CeO6SnSr2 in P4/mmm, under 6 GPa pressure / GGA-PBEsol / calculated lowest direct band-gap energy E_dir: 2.496 eV
SSeSn, isolated sheet / HSE06 hybrid DFT / calculated lowest direct band-gap energy E_dir: 2.127 eV
Cd2SSe in P3m1, ε_[11-20] = +1.5%, uniaxial / PBE0@PBE / calculated lowest direct band-gap energy E_dir: 2.297 eV
GeSiO4 in Cmmm, on the lattice of SnSiO4 / HSE03 / calculated lowest direct band-gap energy E_dir: 2.688 eV
MgO6Ti2Zn in R3, ε_biax = +1% in the (0001) plane, all other strains zero / PBE+U / calculated lowest direct band-gap energy E_dir: 3.832 eV
BrClRb2 in P4/mmm, fixed Cs2BrCl cell / GGA-PBE / calculated lowest direct band-gap energy E_dir: 4.086 eV
CdZnSSe in P3m1 / HSE06@PBE / calculated lowest direct band-gap energy E_dir: 1.420 eV [experiment: Cd0.5Zn0.5S0.5Se0.5 (wurtzite, P63mc): band gap 2.43 eV (film, 300 K, optical transmission)]
B-Nb2O5 in C2/c, +2% uniaxial strain along [010], other dimensions held / GGA-PBEsol / calculated lowest direct band-gap energy E_dir: 2.506 eV [experiment: unstrained Nb2O5 (orthorhombic, Pbam): band gap 3.5 eV]